Computed values

* Na2CeVF8 (space group P2/m, #10): r²SCAN+U net spin moment 0.25 Bohr magnetons per atom
* Zr5TaRh6 (space group C2/m, #12): r²SCAN resistivity–mean free path product along the worst axis 41.5 ×10⁻¹⁶ Ω m²
* CaLaAuSe3 (space group P21/m): r²SCAN+rVV10 occupied Se 4p band center relative to the valence band maximum -2.70 eV
* Sr2NiPdAl4 (space group Amm2, #38): r²SCAN magnitude of the Pd quadrupole coupling constant 136 MHz, frequency of the uppermost Pd NQR line 40.5 MHz
* monoclinic AgSCN: r²SCAN elastic constant C11 33.4 GPa, elastic constant C12 24.9 GPa, elastic constant C13 25.6 GPa, elastic constant C22 33.8 GPa, elastic constant C23 19.1 GPa, elastic constant C33 35.2 GPa
* CrGeTe3 (space group R-3, #148): r²SCAN+rVV10 Pugh ratio (K/G) 1.61, speed of longitudinal sound waves 3.06 km s⁻¹, transverse wave speed c_T 1.78 km s⁻¹, average sound velocity 1.98 km s⁻¹, Debye characteristic temperature 193 K, minimum lattice contribution to the thermal conductivity 0.40 W m-1 K-1; vs observed: longitudinal speed of sound = 2.722 km/s (polycrystal), transverse speed of sound = 1.783 km/s (polycrystal), mean speed of sound = 1.985 km/s (polycrystal, Debye average of longitudinal and transverse speeds), Debye temperature = 198 K (layered rhombohedral, single crystal, calorimetric, specific heat)
* NaLiFe(PO4)F (space group Pnma, #62): r²SCAN+U theoretical lowest direct bandgap 3.17 eV
* FrY(BH4)4 (space group I41/a): r²SCAN average volume per atom 12.5 Å³ per atom